Computed values

1. cubic SrF2 in Fm-3m: r²SCAN+D4 volume 16.1 Å³ per atom; vs experimental value: volume = 16.26 Å³/atom (diffraction)
2. cubic Pb3SiGe4 in P-43m: PET-OMat-S (machine-learned potential) volume 30.3 Å³ per atom
3. monoclinic Sb2STe2 in P21/m: PET-MAD-S 1.6 (machine-learned potential) volume 32.0 Å³ per atom
4. monoclinic cesium rubidium gallium sulfide (Cs3RbGa4S8) in C2: PET-OMat-S (machine-learned potential) volume 32.5 Å³ per atom
5. orthorhombic CuAgAs2S2 in Pmn21: PBE volume 22.0 Å³ per atom
6. GaAlSb2 in R3m: PET-OMAD-S+D3(BJ) (machine-learned potential) volume 27.9 Å³ per atom
7. rhombohedral ScGeSbTe4 in R3m: LDA volume 28.4 Å³ per atom
8. monoclinic AlGa3P3As in Cm: GFN1-xTB (tight binding) volume 22.4 Å³ per atom
9. orthorhombic zirconium vanadium oxide (Zr3VO8) in Immm: PET-OMat-S (machine-learned potential) volume 12.4 Å³ per atom
10. monoclinic yttrium scandium indium nitride (YSc3InN5) in Cm: LDA volume 11.8 Å³ per atom
11. hexagonal AgZn2 intermetallic in P63/mmc: PBEsol volume 14.7 Å³ per atom
12. tetragonal GeSiO4 in P-421m: PBE volume 8.8 Å³ per atom
13. monoclinic titanium tantalum niobium oxide (TiTa2NbO8) in C2/m: PBEsol+U volume 11.5 Å³ per atom
14. tetragonal hafnium titanium chromium nitride (Hf5TiCr2N8) in I4/mmm: r²SCAN volume 10.8 Å³ per atom
15. rhombohedral HfRu intermetallic in R-3m: r²SCAN volume 16.8 Å³ per atom; vs experimental value: HfRu (Pm-3m): volume = 16.90 Å³/atom (diffraction)
16. zinc-blende GaN in F-43m: PET-OMat-S+D3(BJ) (machine-learned potential) volume 11.5 Å³ per atom; vs experimental value: GaN (P63mc): volume = 11.52 Å³/atom (diffraction)
17. orthorhombic Fe2PtNi intermetallic in Pmmm: EAM (force field) volume 11.8 Å³ per atom
18. V2CrTa3C6 in P-6: revPBE volume 11.1 Å³ per atom
19. monoclinic niobium chloride (NbCl4) in C2/m: vdW-DF-cx volume 23.1 Å³ per atom; vs experimental value: volume = 24.57 Å³/atom (diffraction)
20. tetragonal zirconium nitride (ZrN) in I4/mmm: PBE volume 12.1 Å³ per atom; vs experimental value: ZrN (Fm-3m): volume = 11.99 Å³/atom (diffraction)
21. In2GaAlN4 in Cm: PET-OMat-S (machine-learned potential) volume 13.5 Å³ per atom
22. Na2AlGaSi4O12 in C2: MACE-MPA-0 (machine-learned potential) volume 10.7 Å³ per atom
23. galena (PbS): r²SCAN+rVV10 volume 26.1 Å³ per atom; vs experimental value: volume = 26.15 Å³/atom (diffraction)
24. monoclinic tantalum niobium nitride (TaNb2N3) in Cm: PET-OMAD-S (machine-learned potential) volume 10.7 Å³ per atom
25. tetragonal Co3Cu intermetallic in I4/mmm: MEAM (force field) volume 11.4 Å³ per atom
26. monoclinic Zn2HgCdSe3S in Pm: LDA volume 23.8 Å³ per atom
27. cubic LaAu intermetallic in Pm-3m: PBEsol volume 25.6 Å³ per atom
28. monoclinic tin silicide (SnSi4) in C2/m: MACE-MPA-0 (machine-learned potential) volume 23.1 Å³ per atom
29. trigonal yttrium indium gallium nitride (YIn2Ga3N6) in P31m: GFN1-xTB (tight binding) volume 13.0 Å³ per atom
30. monoclinic AgSbS2 in C2/c: MACE-MPA-0 (machine-learned potential) volume 22.8 Å³ per atom; vs experimental value: AgSbS2 (Cc): volume = 23.17 Å³/atom (diffraction)
31. Ni3Sn2Bi2 in C2/m: PBEsol volume 19.0 Å³ per atom
32. YPaO4 in I41/amd: PBEsol volume 12.6 Å³ per atom